DFT results

AM05 run on HfZr3O8 (P-4m2) finished: electron effective mass = 0.82 electron masses
PBE+D3(BJ) run on LiBiO2 (lithium bismuth oxide) (P-6m2, #187) (remark: doubtful) finished: volume = 15.5 Å³ per atom; vs experimental value: LiBiO2 (Ibam): volume = 14.51 Å³/atom (diffraction)
MACE-MPA-0 (machine-learned potential) run on La2YAl3O9 (lanthanum yttrium aluminum oxide) (P-3m1, #164) finished: volume = 10.8 Å³ per atom
DFT-LDA run on AgCrSe2 (silver chromium diselenide) (R3m, #160), spins ferromagnetic finished: magnetic moment = 0.75 μB per atom; vs experimental value: AgCrSe2 (hexagonal delafossite-type, polar R3m): saturation moment per atom = 0.7 μB (single crystal, in a saturating field, pulsed-field magnetization)
HSE06@PBE run on moissanite-6H (silicon carbide), +2% biaxial strain in the (0001) plane, other dimensions held finished: calculated band gap = 2.85 eV; vs experimental value: unstrained SiC (6H, P63mc): band gap = 3.03 eV (0 K, indirect)
optB88-vdW run on CaCu5-type YCu5 (P6/mmm, #191) (remark: doubtful: the average over energy may be far from the value at the Fermi level itself, and can even change the other way) finished: density of states within about 0.2 eV of the Fermi level = 0.537 states/eV per atom
MS2 run on ZrVN2 (zirconium vanadium nitride) (P4/mmm, #123) finished: density of states within about 0.2 eV of the Fermi level = 0.279 states/eV per atom, mean Fermi velocity = 5.869 10⁵ m/s, spin polarisation near the Fermi level = 20.39 %, largest spin moment on one atom = 1.806 μB
SevenNet-l3i5 (machine-learned potential) run on Cu2InScO4 (copper indium scandium oxide) (P-3m1, #164) finished: elastic constant C44 = 19.59 GPa, Poisson's ratio (Hill average) = 0.364, longitudinal speed of sound in a polycrystal = 5.741 km/s, transverse speed of sound in a polycrystal = 2.658 km/s, elastic Debye temperature = 373.3 K
GFN1-xTB (tight binding) run on ordered NbS1.5Se0.5 (P3m1, #156) finished: volume = 16.4 Å³ per atom
DFT (PBEsol) run on elpasolite cesium sodium lanthanum chloride (Fm-3m, #225) finished: volume = 32.3 Å³ per atom
WC run on Nb-Cu-Al compound Nb2CuAl (Pmmm, #47) finished: density of states within about 0.2 eV of the Fermi level = 0.654 states/eV per atom, mean Fermi velocity = 3.832 10⁵ m/s
DFT (PBEsol) run on Li7TaO6 (lithium tantalum oxide) (R3, #146) (remark: doubtful) finished: electron effective mass = 2.39 electron masses
PET-OMAD-S (machine-learned potential) run on Ba3HfZr2O9 (barium hafnium zirconium oxide) (Cmmm, #65), -1% biaxial strain in the (001) plane finished: volume = 14.3 Å³ per atom
r2SCAN+rVV10 run on NbWAsP3 (Cm), at 16 GPa finished: density of states within about 0.2 eV of the Fermi level = 0.339 states/eV per atom
DFT-LDA run on TaOS (Pmn21, #31), at 6 GPa finished: density of states within about 0.2 eV of the Fermi level = 0.518 states/eV per atom
SevenNet-0 (machine-learned potential) run on rock-salt molybdenum monocarbide finished: bulk modulus = 356 GPa